DFT results

Hf2Zr3TiN6 in P3m1 (-3.6% biaxial strain in the (0001) plane) was studied in PBEsol, where its density of states N(E) averaged over approximately EF ± 0.4 eV equals 0.318 states/eV per atom, its energy relative to the unstrained structure equals 47.20 meV/atom and its average of the two in-plane principal stresses (tension taken as positive) equals -19.72 GPa.

Within r2SCAN, ReMoN2O2 in Pc (at 6 GPa) is found to have a density of states N(E) averaged over approximately EF ± 0.4 eV of 0.283 states/eV per atom.

In the lab, CoFe0.5Al0.5 (Pm-3m) shows an ordered moment of 2.68 μB (film, 10 nm, for Fe, 300 K, XMCD sum rules). orthorhombic Co2FeAl intermetallic in Cmmm (Cmmm order with 67% unlike pairs) was studied in MS2, where its density of states N(E) averaged over approximately EF ± 0.4 eV equals 0.261 states/eV per atom, its spin polarization near EF equals 59.67 % and its largest atomic spin magnetic moment equals 2.791 μ_B.

Within PBE+D3(BJ), W3TaS6Se2 in Imm2 (remark: doubtful) is found to have a density of states N(E) averaged over approximately EF ± 0.4 eV of 0.231 states/eV per atom.

infinite-layer CaCuO2 was studied in PBEsol, where its density of states N(E) averaged over approximately EF ± 0.4 eV equals 0.184 states/eV per atom.

Within PBEsol, monoclinic WSiC2 in Pm is found to have a density of states N(E) averaged over approximately EF ± 0.4 eV of 0.312 states/eV per atom.

Within PBE, InMn2AlSn2 in P4mm (spins ferromagnetic) is found to have a density of states N(E) averaged over approximately EF ± 0.4 eV of 0.613 states/eV per atom, a spin polarization near EF of -18.48 % and a largest atomic spin magnetic moment of 2.897 μ_B.

hexagonal VW2MoS8 (vanadium tungsten molybdenum sulfide) in P-6m2 (on the lattice of NbW2MoS8) was studied in rVV10, where its density of states N(E) averaged over approximately EF ± 0.4 eV equals 0.151 states/eV per atom, its spin polarization near EF equals -26.97 % and its largest atomic spin magnetic moment equals 0.766 μ_B.

monoclinic Hf2Ti5N7 (hafnium titanium nitride) in C2/m (C2/m order with 48% unlike pairs) was studied in PBE, where its density of states N(E) averaged over approximately EF ± 0.4 eV equals 0.430 states/eV per atom and its total energy minus that of the C2/m configuration in which 52% of pairs are unlike equals -1.670 meV/atom.

trigonal Ta2Si4C3Ge3 in P3m1 was studied in LDA, where its density of states N(E) averaged over approximately EF ± 0.4 eV equals 0.326 states/eV per atom.

Within r2SCAN, hexagonal HfTaNb2N4 (hafnium tantalum niobium nitride) in P-6m2 (P-6m2 order with 20% unlike pairs) is found to have a density of states N(E) averaged over approximately EF ± 0.4 eV of 0.254 states/eV per atom and a total energy minus that of the P-6m2 configuration in which 40% of pairs are unlike of -0.841 meV/atom.

Within PBE, orthorhombic SrMnCO2 in Pmmm (+2% uniaxial strain along [100], other dimensions held) is found to have a density of states N(E) averaged over approximately EF ± 0.4 eV of 0.318 states/eV per atom and a largest atomic spin magnetic moment of 1.907 μ_B.